CrNiAs [P-62m]
functional: MACE-MPA-0 (machine-learned potential)
cell volume per atom: 13 Å3/atom
lab value: volume 13.09 Å³/atom (diffraction)

Ge2Sc2Te5 [P-3m1, no. 164]
functional: rVV10
cell volume per atom: 30 Å3/atom

4H-ZnS [P63mc], -0.75% biaxial strain in the (0001) plane
functional: Stillinger-Weber (force field)
cell volume per atom: 20 Å3/atom
lab value: unstrained ZnS (4-layer polytype, P63mc): volume 19.81 Å³/atom (diffraction)

PtCo2Al6 [P4/mmm, no. 123], pressure: 8 GPa
functional: EAM (force field)
remark: doubtful: it relaxed to a cell whose proportions differ from the given one's by over 8%
cell volume per atom: 16 Å3/atom

PbSiC2 [P-4m2, no. 115]
functional: LDA
cell volume per atom: 14 Å3/atom

NbMoN2 [P3m1, no. 156], pressure: 4 GPa
functional: PBE
cell volume per atom: 12 Å3/atom

Na3LiBrCl3 [R3m, no. 160]
functional: PBE
cell volume per atom: 29 Å3/atom

SnWO5 [Cm, no. 8], (001) in-plane biaxial strain of +1.5%
functional: r2SCAN
cell volume per atom: 13 Å3/atom

W3Ag [P2/m, no. 10], uniaxial strain ε = -2% along [010]
functional: EAM (force field)
cell volume per atom: 17 Å3/atom

TiNb2CN2 [I4mm, no. 107], uniaxial strain ε = -0.8% along [001]
functional: PET-OMat-S (machine-learned potential)
cell volume per atom: 11 Å3/atom

SiC [R-3m]
functional: LAK
cell volume per atom: 11 Å3/atom
lab value: SiC (R3m): volume 10.36 Å³/atom (diffraction)

In4GaPAs4 [R3m, no. 160], uniaxial strain ε = -2.4% along [0001]
functional: PBEsol
cell volume per atom: 26 Å3/atom